Calculated properties

Calculations on the (130) surface of Sr2Mn2O5 in Pbam with r²SCAN+U yield an energy of adsorption of CO at a metal or metalloid ion site of -0.28 eV.
With r²SCAN, we obtain for MgZrAu4 in C2/m a G of 44 GPa and a Young's modulus (Y) of 119 GPa.
Calculations on AlDy2S in Cmcm with r²SCAN yield a ΔHf of -1.4 eV/atom.
With r²SCAN, we obtain for interstitial He in HfZr2C2 in C2/c a binding energy Eb of one inserted He atom of -2.33 eV, a V(host + one He atom) − V(host) of 4.1 Å³ and a He-induced change in net cell magnetic moment (one atom added) of 0.00 μ_B.
With r²SCAN, we obtain for Nb3Ba4O10 in I4/mmm a G of 74 GPa and a Young's modulus (Y) of 190 GPa.
Calculations on the (11-3) surface plane of Al3Pt2La in C2/m with the study of adsorption in HSE06+D4 (starting from r²SCAN's structures) yield an adsorption energy of hydrogen from HSE06 with the D4 dispersion correction of -0.71 eV, a HSE06-D4 adsorption energy of CO of -1.45 eV and a hydrogen adsorption energy minus CO adsorption energy from HSE06 with the D4 dispersion correction of 0.74 eV.
Calculations on the (010) surface plane of Ti3Sc2Si4 in Pnma with r²SCAN yield a surface energy σ of 1.7 J/m^2.
With r²SCAN, we obtain for Cu12CO16P3 in P3m1 a density of 5.27 g/cm3, a formation energy with respect to competing phases of 132 meV atom⁻¹, a cohesive energy of the solid of 4.55 eV/atom and a total density of states (TDOS) at EF of 0.30 per eV per atom.
Calculations on In9Ir4Sc11 in Cmmm with r²SCAN+rVV10 (remark: the magnetic order is undecided) yield a net magnetization of 0.0 μB per atom.
With r²SCAN, we obtain for the (210) surface plane of ZnBePtRh in F-43m a surface energy σ of 2.1 J/m^2.
With r²SCAN, we obtain for RhCu8Ag16P7Se32 in P1 an average volume per atom of 23 Å^3/atom.
Calculations on Ti_In in In2GeSe4 in C2/m with the study of a defect in HSE06 (in r²SCAN+rVV10's lattice) yield an EC − ED (HSE06) of 0.54 eV and a distance of the deepest charge transition level from the closer band edge, calculated with HSE06 of 0.08 eV.
With r²SCAN, we obtain for LaCo3Si2 in Imma a density of 7.30 g/cm3, a formation energy with respect to competing phases of 37 meV atom⁻¹, a cohesive energy of the solid of 5.08 eV/atom and a total density of states (TDOS) at EF of 0.24 per eV per atom.
Calculations on langasite-type TaGa3Ca3Si2O14 with a hybrid's calculation of manganese's light (HSE06 ΔSCF on r²SCAN+U's structure, scaled to measurement) yield a luminescence energy of divalent manganese of 2.134 eV.
Calculations on CaFeO5As in P-1 with r²SCAN+U yield an incompressibility of 111 GPa.
Calculations on Va_N⁰ in TiZr2N in Immm (N-rich conditions) with r²SCAN yield an E_f of 4.9 eV.
Calculations on In15Cd8AuGe8As32 in I-4 with r²SCAN+rVV10 yield a density of 5.70 g/cm3, a formation energy with respect to competing phases of 30 meV atom⁻¹, a cohesive energy of the solid of 3.09 eV/atom and a total density of states (TDOS) at EF of 0.23 per eV per atom.
Calculations on a neutral Sc vacancy in X2-Sc2SiO5 in C2/c with r²SCAN yield a M_tot(with vacancy) − M_tot(pristine) of 1 μ_B.
Calculations on CoHfGe2 in Pbam with GGA-PBEsol yield a ΔHf of -0.6 eV/atom.
With r²SCAN, we obtain for the (11-21) surface plane of Al9Co2Sr in P6/mmm (spin polarization neglected) a surface energy σ of 1.5 J/m^2.
With r²SCAN, we obtain for MgNbPt2 in I4/mmm an average volume per atom of 16 Å^3/atom.
With r²SCAN, we obtain for MnMgGe in P4/nmm a density of 4.80 g/cm3, a formation energy with respect to competing phases of -36 meV atom⁻¹, a cohesive energy of the solid of 3.24 eV/atom and a total density of states (TDOS) at EF of 0.29 per eV per atom.
Calculations on Hg7PtAs16 in P-1 with r²SCAN+rVV10 yield a G of 13 GPa and a Young's modulus (Y) of 36 GPa.
With r²SCAN, we obtain for the (015) surface of HfNb3 in Immm a work function of 3.8 eV.
With r²SCAN+rVV10, we obtain for Sn8ZnCd7As12P4 in P1 (spin polarization neglected) a density of 5.46 g/cm3 and a cohesive energy of the solid of 2.98 eV/atom.
With r²SCAN, we obtain for Mg_i in thortveitite-type Sc2Ge2O7 a voltage for inserting one magnesium atom of 0.09 V, a V(host + one Mg atom) − V(host) of 8.6 Å³ and a Mg-induced change in net cell magnetic moment (one atom added) of 0.00 μ_B.
With the study of adsorption in the RPA (on RPBE's orbitals and structures), we obtain for the (0001) surface plane of D024 Pt3Hf in P63/mmc a RPA energy of CO bound to a single surface atom minus that at its lowest-energy other site of -0.08 eV.
With r²SCAN, we obtain for Sc7W12MoO48 in P1 (remark: the magnetic order is undecided) a net magnetization of 0.0 μB per atom.
Calculations on Ni31Fe in I4/mmm with r²SCAN yield a maximum local magnetic moment of 3.10 μ_B, a μ0M of 0.87 T, a spin polarization ratio at the Fermi energy (absolute value) of 75 % and a lowest energy among non-FM spin configurations, referenced to FM of 40 meV per magnetic atom.
With r²SCAN, we obtain for AlHf4Si in I422 a net magnetization of 0.0 μB per atom.
With r²SCAN+rVV10, we obtain for Ir2S7 in P21/m a calculated band gap of 1.1 eV.
With r²SCAN+rVV10, we obtain for Cu3Er2RbSe5 in Cmcm a ΔHf of -1.3 eV/atom.